Simulation summary

Calculations on Ir2CuZn (P4mm) with hybrid DFT (HSE06) yield a theoretical E_gap of 0.00 eV.

Calculations on Sc2PAs (R-3m) with DFT (PBEsol) yield a V/N of 19.0 Å³/atom.

With SevenNet-0+D3(BJ) (machine-learned potential), we obtain for γ-TaNO a heat of formation of -1.95 eV atom⁻¹.

With optPBE-vdW, we obtain for MnIr5 (P2/m) a D(E) averaged from about 0.4 eV below to about 0.4 eV above EF of 0.992 states/eV per atom, a near-EF spin polarization of 23.10 % and a max. atomic spin moment ms of 2.528 Bohr magnetons.

With hybrid DFT (HSE06), we obtain for Cu4ZnAl (C2/m) (ε_biax = -0.75% in the (100) plane) a V/N of 12.6 Å³/atom.

Calculations on Li2ZnAsS4 (I-42m) with hybrid DFT (HSE06) yield a heat of formation of -0.73 eV atom⁻¹.

Calculations on CaRuP (P4/nmm) with PBEsol+DMFT yield a theoretical E_gap of 0.00 eV.

Calculations on PdNi2Sn4 (R-3m) (pressurized to 4 GPa) with DFT (r2SCAN) yield a dilatation ΔV/V of -3.280 %.

With hybrid DFT (HSE06), we obtain for TiAu4 (I4/m) a softest optical mode frequency at q = 0 (negative if unstable) of 68.17 cm-1.

Calculations on GeSc4STe6 (P-3m1) with rVV10 (remark: without LO-TO splitting) yield a highest Γ-point phonon frequency of 255 cm-1.

With optB88-vdW, we obtain for TiGeO4 (I-4m2) a theoretical Eg^dir of 2.606 eV.

With SevenNet-l3i5 (machine-learned potential), we obtain for Ta3Au2 (I4/mmm) a V/N of 18.0 Å³/atom.

With HSE12s, we obtain for CaZrBi2 (R-3m) an elastic Debye temperature θD of 211.4 K.

With PET-OMat-S (machine-learned potential), we obtain for InAl2Sb3 (Imm2) a V/N of 32.2 Å³/atom.

With PET-OMAD-S (machine-learned potential), we obtain for BaZrP2 (R-3m) a V/N of 24.1 Å³/atom.

Calculations on ZrHfN2 (P-6m2) (same cell size and shape as ZrMoN2) with DFT (r2SCAN) yield a D(E) averaged from about 0.2 eV below to about 0.2 eV above EF of 0.298 states/eV per atom and an avg. Fermi velocity vF of 5.167 10⁵ m/s.

Calculations on NaIrS2 (R3m) with PET-OMat-S (machine-learned potential) yield an elastic tensor component C44 of 11.20 GPa, a Poisson's ratio (Voigt–Reuss–Hill average) of 0.316, a polycrystalline longitudinal elastic wave velocity vl of 4.239 km/s, a shear sound speed (polycrystalline) of 2.199 km/s and an elastic Debye temperature θD of 277.4 K.

With MS-PBEl, we obtain for Sc2SnO (R-3m) a heat of formation of -1.68 eV atom⁻¹.

Calculations on MgLaIrGe2 (I-4m2) with hybrid DFT (HSE06) yield a bulk modulus of 109 GPa.

Calculations on Ta3GeC (Cmcm) with DFT (r2SCAN) yield a V/N of 14.5 Å³/atom.

With optB86b-vdW, we obtain for LaZrNi2 (Amm2) a D(E) averaged from about 0.2 eV below to about 0.2 eV above EF of 0.881 states/eV per atom and an avg. Fermi velocity vF of 3.065 10⁵ m/s.

Calculations on CsTl2NbSe4 (I-42m) (same cell size and shape as RbTl2NbSe4) with DFT (r2SCAN) yield a mean NN distance of 2.743 Å and a ⟨dNN⟩ (Cs site, 14-fold coordination) of 3.829 Å.

Calculations on Ta4ZrNbW2Co4 (Amm2) (ε_biax = +0.75% in the (001) plane) with DFT (r2SCAN) yield a D(E) averaged from about 0.4 eV below to about 0.4 eV above EF of 0.879 states/eV per atom, an energy relative to the unstrained structure of 1.621 meV atom⁻¹ and a ⟨σ∥⟩ (tension positive) of 2.086 GPa.

Calculations on B2 PdCu (Pm-3m) (pressurized to 12 GPa) with SCAN yield a V/N of 12.4 Å³/atom. Experimentally, PdCu (Pm-3m) at ambient pressure has a volume of 13.34 Å³/atom (diffraction).